PET-MAD-S 1.6 (machine-learned potential) predicts that HLi (#160) has a volume of 8 Å³ per atom. As measured, HLi (Fm-3m) has a volume of 8.45 Å³/atom (diffraction). r²SCAN+D3(BJ) predicts that HfSeTe (#12) has a volume of 28 Å³ per atom. DFT (r2SCAN) gives AlAsGa$_{2}$InN$_{3}$ (#6) a volume of 15 Å³ per atom. r²SCAN+rVV10 predicts that Au$_{5}$Cu (#123) has a volume of 16 Å³ per atom. DFT (r2SCAN) gives GeSi$_{3}$ (#115) (+2.4% uniaxial strain along [100]) a volume of 21 Å³ per atom. r²SCAN+D3(BJ) predicts that ScAuTe3 (Cmc21) has a volume of 28 Å³ per atom. DFT (LDA) gives InO$_{3}$Sc (#194) a volume of 12 Å³ per atom. r²SCAN-L predicts that HMgNSr (#160) has a volume of 15 Å³ per atom. hybrid DFT (HSE06) gives Ba$_{2}$CoCu$_{2}$Ir$_{3}$ (#6) a volume of 23 Å³ per atom. DFT-PBEsol gives Ge3Si5 (R3m) (-0.8% uniaxial strain along [0001]) a volume of 21 Å³ per atom. DFT-PBEsol predicts that AlGa$_{3}$S$_{2}$Se$_{4}$ (#8) has a volume of 27 Å³ per atom. vdW-DF gives Cs2RbInF6 (R-3) a volume of 22 Å³ per atom.